Calculated properties

According to TASK, In3GaAsSb3 in R3m, no. 160 has a calculated band gap of 0.0 eV.

At the HISS+SOC level, NbAl2 in P6/mmm, no. 191 shows a calculated band gap of 0.0 eV.

At the HISS level, SnGe3SeTe3 in Pm, no. 6 (biaxially strained by -1% in the (001) plane) shows a calculated band gap of 0.6 eV.

At the HSE06 level, BaGeO in R-3m, no. 166 shows a calculated band gap of 0.0 eV.

According to HSE06, ZnAlSbS in R3m, no. 160 has a calculated band gap of 0.6 eV.

According to r2SCAN+rVV10, kesterite AZTS (external pressure of 8 GPa) has a calculated band gap of 1.1 eV.

At the r2SCAN+rVV10 level, W2SeS2Te in Cm, no. 8 shows a calculated band gap of 0.6 eV.

According to r2SCAN+D4, AsP5 in Cm has a calculated band gap of 0.4 eV.

At the LC-ωPBE+SOC level, HfTiN2S in I4mm, no. 107 (biaxially strained by +0.5% in the (001) plane) shows a calculated band gap of 6.5 eV.

At the HISS level, TaNi in P4/nmm, no. 129 shows a calculated band gap of 0.0 eV.

According to evGW0@r2SCAN, Sn2Pb2S2TeSe in Pm, no. 6 (ε = +2.4% along [100], all other strain components zero) has a calculated band gap of 1.1 eV.

According to DSH, Be2Sn2PAs3 in C2, no. 5 (biaxially strained by -1.5% in the (001) plane) has a calculated band gap of 1.3 eV.

At the LDA (VWN) level, CaZrPt2 in P4/mmm, no. 123 shows a calculated band gap of 0.0 eV.

At the DD-r2SCANH level, Sc2InAlN4 in R-3m shows a calculated band gap of 2.6 eV.

At the HSE06 level, InAuI2 in C2/m, no. 12 (uniaxial strain ε = +1% along [100]) shows a calculated band gap of 1.3 eV.

In the lab, unstrained CaSnO3 (R-3) shows a band gap of 4.4 eV (powder, optical absorption). At the HSE06 level, ilmenite-type calcium metastannate (biaxially strained by -2% in the (0001) plane) shows a calculated band gap of 5.1 eV.

According to HSE06, YHg2 in P6/mmm, no. 191 has a calculated band gap of 0.0 eV.

According to HSE06, V2GaC in R-3m, no. 166 has a calculated band gap of 0.0 eV.

At the HSE12s level, BaLa2Zn2 in Cmmm, no. 65 (keeping the BaCa2Zn2 lattice) shows a calculated band gap of 0.0 eV.

At the MS2 level, Be4IrTl in F-43m, no. 216 shows a calculated band gap of 0.0 eV.

At the rVV10 level, Zr2NbTe2 in I4/mmm, no. 139 shows a calculated band gap of 0.0 eV.

According to evGW0@r2SCAN, Mg2CdZnTe4 in Pmm2, no. 25 (+1.12% shear, axes [010] and [100]) has a calculated band gap of 2.8 eV.

At the HSE06 level, Ba2SrPbS4 in P2/m, no. 10 (keeping the Ba2SrPbSe4 lattice) shows a calculated band gap of 3.1 eV.

At the LDA level, Ca4N2HI in R-3m, no. 166 shows a calculated band gap of 1.9 eV.

According to HSE06, Ga5N3As2 in R3m, no. 160 (biaxially strained by -1% in the (10-10) plane) has a calculated band gap of 0.0 eV.

At the r2SCAN level, MnCoNiIn in F-43m, no. 216 shows a calculated band gap of 0.0 eV.

According to v2-sregTM, La4Sc2O9 in Cm, no. 8 has a calculated band gap of 3.1 eV.

When unstrained PtCu3 (ordered L1_2, Pm-3m) is measured, the band gap is 0 eV (metallic, no gap). According to r2SCAN-L, L12 PtCu3 (biaxially strained by -1.2% in the (001) plane) has a calculated band gap of 0.0 eV.

At the r2SCAN0 level, AgCu2PS4 in Pmn21 shows a calculated band gap of 3.5 eV.

In experiments on unstrained Ir (Fm-3m), the band gap is 0 eV (a metal, no gap). According to r2SCAN, iridium (ε = -2.25% along [111], all other strain components zero) has a calculated band gap of 0.0 eV.

In experiments on KNi2Se2 (I4/mmm) at ambient pressure, the band gap is 0 eV (metallic, no gap). According to HSE06, KNi2Se2 in I4/mmm, no. 139 (external pressure of 4 GPa) (remark: doubtful: it relaxed to a cell whose proportions differ from the given one's by over 8%) has a calculated band gap of 0.0 eV.

Experiment gives Au3Cu (ordered L1_2, Pm-3m) a band gap of 0 eV (metallic, no gap). At the optB88-vdW level, Au3Cu in I4/mmm, no. 139 shows a calculated band gap of 0.0 eV.